Formula	Space group	Functional	Result	experiment
ThScAu2InSn	I-4	HSE	theoretical minimum direct energy gap 0.24 eV	-
Li2Pd(OH)6	P-3	HSE	theoretical minimum direct energy gap 3.92 eV; theoretical band gap including spin-orbit coupling 3.87 eV	-
vacancy-ordered double perovskite Rb2ZrI6	Fm-3m	HSE	theoretical minimum direct energy gap 2.54 eV; theoretical band gap including spin-orbit coupling 2.33 eV	-
zinc-blende AlP	F-43m	LAK	theoretical minimum direct energy gap 4.39 eV	smallest direct gap = 3.62 eV (experimental value from Madelung's handbook)
NaRh2NbO6	P63/m	r²SCAN	theoretical minimum direct energy gap 1.50 eV	-
Ca4P2Te	I-42d	HSE	theoretical minimum direct energy gap 2.48 eV	-
LiMnSb	P4/nmm	r2SCANh	theoretical minimum direct energy gap 1.67 eV; density 4.69 g/cc; formation energy ΔEcp relative to the most competing phases 5 meV per atom	-
Rb2ZnSb2Te5	P21/m	HSEsol	theoretical minimum direct energy gap 1.21 eV; theoretical band gap including spin-orbit coupling 0.94 eV; density 5.27 g/cc; formation energy ΔEcp relative to the most competing phases 5 meV per atom	-